Calculated properties

FeIn2S4 (Fd-3m)
functional: MS2
net magnetic moment: 0.6 μB/atom

TiVO4 (P-421m), (100) surface, 4.6 Å film
functional: DFT-PBE
net magnetic moment: 0.2 μB/atom

zinc oxide, (10-10) slab, about 14 Å thick, with Ni for the outermost Zn
functional: DFT-PBE
net magnetic moment: 0.2 μB/atom

Eu4Cl5F3 (P-43m)
functional: DFT-PBEsol
net magnetic moment: 2.3 μB/atom

ordered Hf0.5Ti0.5VO4 (Pm)
functional: PW91
net magnetic moment: 0.2 μB/atom

rutile vanadium dioxide (P42/mnm), (001) surface, 5.6 Å film
functional: WC
net magnetic moment: 0.3 μB/atom

Co2PtAl (I4/mmm)
functional: DFT (LDA)
net magnetic moment: 0.7 μB/atom

CoAgAl2 (P4/mmm), (110) surface, 8.0 Å film
functional: DFT (LDA)
net magnetic moment: 0.0 μB/atom

NiNbO4 (P2/c), (001) surface, 9.9 Å film
functional: r²SCAN+rVV10
net magnetic moment: 0.2 μB/atom

1T-vanadium ditelluride (P-3m1), 2D sheet, 1 layer
functional: DFT (LDA)
net magnetic moment: 0.2 μB/atom

NiCu (P-6m2)
functional: DFT-PBE
remark: doubtful
net magnetic moment: 0.0 μB/atom

Co (Fm-3m), (111) surface, 4.0 Å film
functional: DFT-PBE
net magnetic moment: 1.6 μB/atom

O3-type sodium chromium disulfide, (11-20) surface, 7.1 Å film
functional: r²SCAN+rVV10
net magnetic moment: 0.8 μB/atom

hcp gadolinium (P63/mmc), (0001) surface, 5.8 Å film
functional: DFT-PBE
net magnetic moment: 7.7 μB/atom

CuFeCl4 (C2/m), 2D sheet, 1 layer
functional: DFT (LDA)
net magnetic moment: 0.8 μB/atom

CrCTe (Pmn21), (100) surface, 6.8 Å film
functional: AM05
net magnetic moment: 0.7 μB/atom

RhCo (R-3m)
functional: DFT-PBEsol
net magnetic moment: 1.2 μB/atom

Pt2Ni3, (100) slab, about 8 Å thick ({211} on the underlying cubic axes), with Au for the outermost Pt
functional: DFT (LDA)
net magnetic moment: 0.5 μB/atom

fcc nickel
functional: DFT (LDA)
net magnetic moment: 0.6 μB/atom
expt.: saturation moment per atom = 0.6 μB (fcc)

Al2MnCu (P4/mmm), (110) surface, 6.0 Å film
functional: DFT-PBEsol
net magnetic moment: 0.7 μB/atom

ferrous chloride (P42/mnm), (100) surface, 11.9 Å film
functional: DFT (LDA)
remark: not the ground state
net magnetic moment: 1.3 μB/atom

FeCoNi2B2 (Fmm2), (110) surface, 3.6 Å film
functional: DFT (LDA)
net magnetic moment: 0.7 μB/atom

CrMn2Se3 (Immm), (100) surface, 5.6 Å film
functional: DFT-PBEsol
net magnetic moment: 2.1 μB/atom

rutile chromium dioxide (P42/mnm), (001) surface, 7.2 Å film
functional: DFT-r2SCAN
net magnetic moment: 0.7 μB/atom

Co3Ga (P63/mmc), (0001) surface, 6.1 Å film
functional: DFT-PBEsol
net magnetic moment: 1.1 μB/atom

NbMnP (Pnma)
functional: DFT-PBEsol
net magnetic moment: 0.3 μB/atom

manganese phosphide, (100) slab, about 8 Å thick, with Te for the outermost P
functional: LDA (VWN)
net magnetic moment: 1.1 μB/atom

cubic perovskite SrFeO3 (Pm-3m)
functional: DFT-PBEsol
net magnetic moment: 0.7 μB/atom
expt.: saturation moment per atom = 0.7 μB (in a saturating field, 4 K, pulsed-field magnetization along [111])

YFeNi4 (P-6m2)
functional: DFT-PBEsol
net magnetic moment: 0.6 μB/atom
expt.: YFeNi4 (P6/mmm): saturation moment per atom = 0.597 μB

Mg2MnB6 (C2/m)
functional: DFT-PBEsol
net magnetic moment: 0.3 μB/atom

CrIr3Si4 (R3)
functional: DFT (LDA)
net magnetic moment: 0.1 μB/atom

CoAg2Cu (C2/m), (010) surface, 8.0 Å film
functional: PW91
net magnetic moment: 0.4 μB/atom